At the r2SCAN meta-GGA level, B2 Be2 Mn1 Zr1 (No. 164) shows a magnetic moment per atom of 0.37 μB per atom. According to r2SCAN meta-GGA, LiNbO3-type MgTiO₃ (No. 161) has a shear modulus of 90 GPa and a tensile modulus of 230 GPa. According to r2SCAN+U, Cr1 O5 Pt1 Y1 (No. 19) has a mean atomic volume of 10.9 Å³/atom. At the r2SCAN+U level, Be4 Cu1 O5 (No. 131) shows a density ρ of 3.94 g/cm3 and a formation energy with respect to competing phases of 23 meV/atom. At the r2SCAN+U level, Cl3 Cu1 K1 (No. 62) shows a density ρ of 2.88 g/cm3 and a formation energy with respect to competing phases of 18 meV/atom. Measurements on Cl3 Cu1 K1 (monoclinic, P21/c) find a density of 2.86 g/cm³. At the r2SCAN meta-GGA level, Ca2 Si1 (No. 129) shows an E_form of -0.44 eV atom⁻¹. Experimentally, Ca2 Si1 (Pnma) has a formation enthalpy of -168 kJ/mol, or -0.5804 eV/atom (powder, 298 K, Knudsen effusion mass spectrometry and microbalance). At the r2SCAN meta-GGA level, As3 Ca3 La1 (No. 198) shows a calculated lowest direct bandgap of 1.45 eV. At the r2SCAN meta-GGA level, B2 Hf1 Os1 (No. 62) shows a shear modulus of 136 GPa and a tensile modulus of 349 GPa. According to r2SCAN+rVV10, F2 Ru1 S1 (No. 4) (remark: the magnetic order is undecided) has a largest atom-resolved magnetic moment of 1.07 Bohr magnetons, a μ0M of 0.00 T, a magnitude of the spin polarisation P at the Fermi energy of 0.00 % and a magnetic energy difference ΔE = E_other − EFM (lowest-energy other order) of -5 meV per magnetic atom. According to r2SCAN meta-GGA, a (112)-oriented surface of B8 Sc1 Ta2 Ti1 (No. 47) has an E_surf of 2.67 J/m². At the r2SCAN meta-GGA level, As1 Ta1 Te1 (No. 71) shows an E_form of -0.38 eV atom⁻¹. According to r2SCAN+rVV10, Ni3 S4 Zn1 (No. 29) has a magnetic moment per atom of 0.00 μB per atom. According to r2SCAN meta-GGA, N5 Sc1 W2 (No. 2) has an E_form of -0.83 eV atom⁻¹. At the RPBE level, Cr3 P2 Si1 (No. 62) (compare: mixture) shows a V0 (RPBE) of 12.60 Å³/atom, a RPBE enthalpy of formation ΔHf at 0 K of -0.371 eV atom⁻¹ and a maximum atomic moment m_max at the RPBE level of 0.77 Bohr magnetons. According to PBEsol+DMFT at 600 K with a fixed double counting, paramagnetic, Co2 Ga3 (No. 164) (double counting: fixed, bands: pbesol, kelvin: 600) has a DMFT gap in the paramagnetic phase of 0.0 eV, a mass renormalisation factor within DMFT of 1.42, a DMFT-calculated electronic heat capacity coefficient per f.u. of 17.0 mJ/(mol K²), a largest screened local moment along one axis from paramagnetic DMFT of 0.22 Bohr magnetons and a maximum DMFT instantaneous local moment √⟨m_z²⟩ of 1.39 Bohr magnetons. At the r2SCAN+rVV10 level, InAlSe2S (I41/amd) shows a density ρ of 4.83 g/cm3, a formation energy with respect to competing phases of 69 meV/atom and a cohesive energy of 3.83 eV atom⁻¹.